Compound, Space group, System, Method, Remark, Debye temperature (elastic) [K], expt.
CaPdCuZn, R3m, -, PBEsol, -, 266.6, -
Pb3GeSSe3, Cm, -, PBEsol, -, 200.2, -
SrCd4Se2S3, Immm, -, PBEsol, -, 272.6, -
MoP2, C2/m, -, PBEsol, -, 618.4, -
iron diarsenide, Pnnm, under 8 GPa pressure, r2SCAN, -, 572.0, "FeAs2 (Pnnm) at ambient pressure: Debye temperature = 510 K (single crystal, calorimetric, specific heat)"
silver indium selenide, Pmn21, -, PET-OMat-S (machine-learned potential), -, 163.7, "AgInSe2 (chalcopyrite, I-42d): Debye temperature = 138 K (single crystal)"
CsCd4P2As, P4/mmm, -, PBEsol, -, 191.7, -
Nb3TiCN2, Immm, -, PBEsol, -, 652.0, -
CsNaCdSe2, I-4m2, -, PBEsol, -, 169.2, -
In4BSb5, Imm2, -, PET-OMAD-S (machine-learned potential), -, 203.2, -
Nb4AsP3, Pmm2, -, PBEsol, -, 525.1, -
RbTlSn2Cl6, R3, -, r2SCAN, doubtful: it relaxed to a cell whose proportions differ from the given one's by over 8%, 75.72, -
Sn2CGe, P63mc, -, PBEsol, -, 275.2, -
LiFeCl4, I-4, -, HISS, doubtful: it relaxed to a cell whose proportions differ from the given one's by over 8%, 119.8, -
NiSn2, Fm-3m, -, LDA, -, 257.8, -
HfTiVN3, Imm2, -, PBEsol, -, 646.4, -